We ran rSCAN on LaN2 in Fm-3m and found that its near-Fermi-level density of states (DOS, window half-width ≈ 0.2 eV) is 1.386 states/eV per atom and its average Fermi velocity is 3.113 10⁵ m/s.
We ran r²SCAN on bcc elemental lithium (at p = 0.5 GPa) and found that its near-Fermi-level density of states (DOS, window half-width ≈ 0.2 eV) is 0.433 states/eV per atom, its average Fermi velocity is 9.289 10⁵ m/s, its ħω_p (directional average) is 7.044 eV and its mean ρ0 × λ over crystal directions is 9.440 10⁻¹⁶ Ω m². As measured, Li (Im-3m) at ambient pressure has a plasma energy of 6.4 eV (by fitting optical data).
We ran PBEsol on C2MoTa in R3m and found that its near-Fermi-level density of states (DOS, window half-width ≈ 0.2 eV) is 0.614 states/eV per atom, its average Fermi velocity is 3.799 10⁵ m/s, its Hill-averaged shear modulus GH is 49.26 GPa, its Young's modulus (Voigt–Reuss–Hill average) is 138.5 GPa, its elastic constant C11 is 314.2 GPa and its elastic constant C12 is 220.9 GPa.
We ran PBE on cubic ReO3 in Pm-3m (at 10 GPa) and found that its near-Fermi-level density of states (DOS, window half-width ≈ 0.2 eV) is 0.206 states/eV per atom and its average Fermi velocity is 9.087 10⁵ m/s.
We ran r²SCAN on Al2RhTi in P3m1 and found that its near-Fermi-level density of states (DOS, window half-width ≈ 0.2 eV) is 0.919 states/eV per atom, its average Fermi velocity is 2.166 10⁵ m/s, its Hill-averaged shear modulus GH is 61.39 GPa, its Young's modulus (Voigt–Reuss–Hill average) is 158.7 GPa, its elastic constant C11 is 185.1 GPa and its elastic constant C12 is 66.97 GPa.
When CaP2Pd2 in I4/mmm (lattice parameters set to SrPd2P2 values) is calculated with MS2, the near-Fermi-level density of states (DOS, window half-width ≈ 0.2 eV) is 0.372 states/eV per atom.
We ran r²SCAN on omega-phase titanium and found that its near-Fermi-level density of states (DOS, window half-width ≈ 0.2 eV) is 0.808 states/eV per atom, its average Fermi velocity is 2.160 10⁵ m/s, its ħω_p (directional average) is 2.730 eV, its ħω_p,ab is 2.695 eV, its c-axis Drude plasma frequency is 2.798 eV and its mean ρ0 × λ over crystal directions is 19.51 10⁻¹⁶ Ω m². Experiment gives Ti (P63/mmc) a plasma energy of 2.52 eV (Drude fit by eye to infrared optical constants).
When Cd2Ge2Sr in I4/mmm is calculated with r²SCAN, the near-Fermi-level density of states (DOS, window half-width ≈ 0.2 eV) is 0.379 states/eV per atom.
When SiW in Pm-3m is calculated with r²SCAN, the near-Fermi-level density of states (DOS, window half-width ≈ 0.2 eV) is 1.048 states/eV per atom and the average Fermi velocity is 4.649 10⁵ m/s.
When K in Im-3m (+1% uniaxial strain along [110]) is calculated with PBEsol, the near-Fermi-level density of states (DOS, window half-width ≈ 0.2 eV) is 0.731 states/eV per atom, the average Fermi velocity is 8.375 10⁵ m/s, the ħω_p (directional average) is 4.236 eV, the mean ρ0 × λ over crystal directions is 21.71 10⁻¹⁶ Ω m², the strain energy is -0.488 meV atom⁻¹ and the uniaxial normal stress (compression negative) is -0.045 GPa. Experimentally, unstrained K (Im-3m) has a plasma energy of 3.9 eV.
When AgAl6 in R-3 is calculated with r²SCAN, the near-Fermi-level density of states (DOS, window half-width ≈ 0.2 eV) is 0.342 states/eV per atom.
When AgPtRuTa in F-43m is calculated with AM05 (remark: doubtful), the near-Fermi-level density of states (DOS, window half-width ≈ 0.2 eV) is 0.197 states/eV per atom.
When B2 PdBe in Pm-3m is calculated with PBEsol, the near-Fermi-level density of states (DOS, window half-width ≈ 0.2 eV) is 0.404 states/eV per atom, the average Fermi velocity is 6.012 10⁵ m/s, the Hill-averaged shear modulus GH is 71.75 GPa, the Young's modulus (Voigt–Reuss–Hill average) is 191.4 GPa, the elastic constant C11 is 261.0 GPa and the elastic constant C12 is 158.0 GPa.
When Heusler LuNi2Sn in Fm-3m is calculated with PBEsol, the near-Fermi-level density of states (DOS, window half-width ≈ 0.2 eV) is 0.638 states/eV per atom, the average Fermi velocity is 3.986 10⁵ m/s, the Hill-averaged shear modulus GH is 47.17 GPa, the Young's modulus (Voigt–Reuss–Hill average) is 126.7 GPa, the elastic constant C11 is 186.9 GPa and the elastic constant C12 is 108.1 GPa.
When fcc Ca in Fm-3m is calculated with r²SCAN, the near-Fermi-level density of states (DOS, window half-width ≈ 0.2 eV) is 1.163 states/eV per atom, the average Fermi velocity is 4.495 10⁵ m/s, the Hill-averaged shear modulus GH is 8.96 GPa, the Young's modulus (Voigt–Reuss–Hill average) is 23.04 GPa, the elastic constant C11 is 22.51 GPa and the elastic constant C12 is 15.71 GPa. As measured, Ca (Fm-3m) has a shear modulus of 7.85 GPa (348 K), a Young's modulus of 19.61 GPa (sublimed calcium, Martens mirror extensometer), a C11 of 27 GPa and a C12 of 18 GPa.
When B2 MgAg in Pm-3m (+2.4% biaxial strain in the (110) plane, other dimensions held) is calculated with optB88-vdW, the near-Fermi-level density of states (DOS, window half-width ≈ 0.2 eV) is 0.289 states/eV per atom, the average Fermi velocity is 12.84 10⁵ m/s, the ħω_p (directional average) is 8.447 eV, the mean ρ0 × λ over crystal directions is 9.356 10⁻¹⁶ Ω m² and the mean in-plane stress σ∥ (positive = tensile) is 3.480 GPa.